[DFT-PBEsol] orthorhombic zinc diarsenide (ZnAs2) [Pna21, orthorhombic]: theoretical band-gap energy = 0.93 eV; vs experimental value: ZnAs2 (P21/c): band gap 1.05 eV (a direct gap, at an unstated temperature, from exciton absorption spectra)
[PET-OMat-S (machine-learned potential)] tetragonal CrPt6Sn [P4/mmm, tetragonal]: lowest ω_opt(Γ) (< 0 if imaginary) = 65.79 1/cm